DFT results

orthorhombic GeS$_2$ (space group Fdd2) was studied in DFT (r2SCAN), where its lattice constant b equals 22.71 Å. Measurements on it find a = 11.66, b = 22.34, c = 6.86 Å (diffraction, on the paper's own axes).